We ran G0W0@r²SCAN on Tm2S3 in Ia-3 (on the r2SCAN structure) (remark: 4f levels left out) and found that its calculated E$_{g}$ (direct) is 3.87 eV.
We ran r²SCAN+D4 on tetragonal AGS and found that its calculated E$_{g}$ (direct) is 1.61 eV. As measured, it has a band gap of 2.7 eV (300 K, thermal gap).
We ran G0W0@PBE on CsB$_{3}$O$_{5}$ (cesium triborate) in P2$_{1}$2$_{1}$2$_{1}$ (geometry optimized with r2SCAN) and found that its calculated E$_{g}$ (direct) is 8.59 eV. Experiment gives it an optical gap of 7.42 eV (absorption edge).
When HgTlCl$_{3}$ in Pnma is calculated with r²SCAN, corrected for spin-orbit coupling, the calculated E$_{g}$ (direct) is 3.03 eV. When it is measured, the band gap is 2.74 eV (single crystal, 292 K, optical absorption edge).
We ran CAM-B3LYP on vacancy-ordered double perovskite cesium hexabromotellurate (geometry optimized at the r²SCAN+rVV10 level) and found that its calculated E$_{g}$ (direct) is 5.23 eV.
When huntite-type yttrium aluminum borate is calculated with r²SCANh, the calculated E$_{g}$ (direct) is 7.16 eV. When YAl3(BO3)4 (R32) is measured, the optical gap is 7.5 eV (ultraviolet transmission cutoff).
We ran HSEsol on zincospiroffite (Zn$_{2}$Te$_{3}$O$_{8}$) and found that its calculated E$_{g}$ (direct) is 4.80 eV.
When alpha-dysprosium(III) sulfide is calculated with r²SCAN (remark: 4f levels left out), the calculated E$_{g}$ (direct) is 1.07 eV. Measurements on it find a band gap of 1.77 eV (orthorhombic).